Crystal  Space group  System  experimental value  Method  Remark  Result
PtPdSe2S2  -  free-standing 2D crystal, -0.8% biaxial strain in its plane  -  PBE  -  electron affinity 4.20 eV
ordered MgTe0.75S0.25  Cm, no. 8  -  -  r2SCAN+rVV10  -  formation energy -1.15 eV/atom
ZnCdGeO3  P4mm, no. 99  -  -  rev-vdW-DF2  -  atomic volume 14.7 Å³/atom
La2CoAlO6  P4/mmm, no. 123  -  -  r2SCAN  -  net magnetization 0.00 μB per atom
GeMoCSn  R3m  -  -  vdW-DF-cx  -  density of states within about 0.2 eV of the Fermi energy 0.884 states/eV per atom; mean magnitude of the group velocity on the Fermi surface 3.846 10⁵ m/s
ordered NaZn0.5Hg0.5Br3  P4/mmm, no. 123  at 4.5 GPa  -  PBEsol  -  density of states within about 0.2 eV of the Fermi energy 0.059 states/eV per atom
Rb2YTe2F  Cmmm, no. 65  -  -  MS2  doubtful  electron effective mass 0.36 m0
SrCr2As2  I4/mmm, no. 139  +3.6% uniaxial strain along [001]  SrCr2As2 (I4/mmm): ordered moment 1.9 μB (for Cr, give or take 0.1, at 12 K, by neutron diffraction, on a polycrystal)  PBE  -  density of states within about 0.2 eV of the Fermi energy 0.650 states/eV per atom; largest single-site spin moment (m_max) 2.436 μB; strain-induced change in total energy 4.242 meV/atom; uniaxial stress (tension positive) 1.975 GPa